Computed values

According to PET-OMat-S (machine-learned potential), As1 Ba1 Fe2 P1 (I4mm) (-0.75% [100] uniaxial strain) has an atomic volume of 19 Å^3/atom.
According to hybrid DFT (HSE06), CaNi2SiAs (I4mm) has an atomic volume of 16 Å^3/atom.
At the rVV10 level, Nb3 S5 Se1 (P3m1) shows an atomic volume of 20 Å^3/atom.
At the DFT (r2SCAN) level, Bi1 Nb1 O6 Pb2 (C2/m) shows an atomic volume of 15 Å^3/atom.
According to hybrid DFT (HSE06), Mo1 P4 Re2 Ta1 (P3m1) has an atomic volume of 14 Å^3/atom.
According to hybrid DFT (HSE06), Mo5 W2 Zr1 (I4/mmm) has an atomic volume of 16 Å^3/atom.
At the SOGGA level, Al1 N2 Sc1 (P4/nmm) shows an atomic volume of 10 Å^3/atom.
At the SG4 level, C4 Ta1 Ti4 V3 (R3m) shows an atomic volume of 12 Å^3/atom.
According to SCAN+rVV10, Bi1 O1 Se1 (I4/mmm) (+2% [001] uniaxial strain) has an atomic volume of 21 Å^3/atom.
According to DFT-PBEsol, Au1 Pd1 Rh1 Zr1 (Pmmm) (-1.6% [010] uniaxial strain) has an atomic volume of 16 Å^3/atom.
At the DFT (LDA) level, Ir1 Pt3 (Cmmm) shows an atomic volume of 15 Å^3/atom.
At the r²SCAN+rVV10 level, C38-type MnAlGe shows an atomic volume of 15 Å^3/atom. Experimentally, it has a volume of 15.15 Å³/atom (diffraction).
According to hybrid DFT (HSE06), Y5SbP4 (Immm) has an atomic volume of 24 Å^3/atom.
According to PET-OMat-S (machine-learned potential), Bi2 Ca3 (R-3) has an atomic volume of 35 Å^3/atom.
At the PET-MAD-S 1.6 (machine-learned potential) level, Al1 In3 P2 Sb2 (Pmm2) shows an atomic volume of 29 Å^3/atom.
At the AM05 level, Al4 As1 In1 P4 (R3m) shows an atomic volume of 22 Å^3/atom.
According to DFT (r2SCAN), Al2 As3 Bi1 In2 (Pmm2) has an atomic volume of 28 Å^3/atom.
According to DFT (LDA), Mg1 Pd5 (Cmmm) (biaxially strained by +2.4% in the (001) plane) has an atomic volume of 15 Å^3/atom.
At the r²SCAN+rVV10 level, Cr1 Se4 Te2 W2 (P3m1) (remark: not the ground state; doubtful) shows an atomic volume of 22 Å^3/atom.
At the DFT (r2SCAN) level, Ga1 Nb4 Si1 (I422) shows an atomic volume of 17 Å^3/atom.
At the DFT-PBEsol level, Al1 Bi2 Ga1 (R3m) shows an atomic volume of 32 Å^3/atom.
According to DFT (LDA), Mo1 Ta1 W2 Zr2 (Amm2) has an atomic volume of 17 Å^3/atom.
At the DFT-PBEsol level, S5 Sn1 Sr4 (I4/mmm) shows an atomic volume of 26 Å^3/atom.
According to DFT (LDA), Ga2AlAsSb2 (P3m1) has an atomic volume of 26 Å^3/atom.
At the DFT-PBEsol level, C1 Ge3 (P3m1) (biaxially strained by -1.6% in the (10-10) plane) shows an atomic volume of 17 Å^3/atom.
According to DFT (r2SCAN), wurtzite BeS (P63mc) has an atomic volume of 14 Å^3/atom.
At the DFT-PBEsol level, O8 Sr3 Ta2 (R-3m) shows an atomic volume of 15 Å^3/atom.
At the DFT-PBEsol level, Mo1 P1 (Pnma) shows an atomic volume of 14 Å^3/atom. As measured, Mo1 P1 (P-6m2) has a volume of 14.35 Å³/atom (diffraction).
According to DFT-PBEsol, Ag3 Cu1 Ti2 (P-6m2) (biaxially strained by +1.5% in the (11-20) plane) has an atomic volume of 16 Å^3/atom.
According to PET-OMAD-S+D3(BJ) (machine-learned potential), BeCdHgSe3 (Cm) has an atomic volume of 23 Å^3/atom.
At the PET-OMat-S (machine-learned potential) level, Cu2HgGeS2Te2 (Fmm2) (+1.6% biaxial strain in the (010) plane) shows an atomic volume of 25 Å^3/atom.
According to DFT-PBEsol, delafossite AgAlO2 (R-3m) has an atomic volume of 11 Å^3/atom. Experiment gives AgAlO2 (P63/mmc) a volume of 11.09 Å³/atom (diffraction).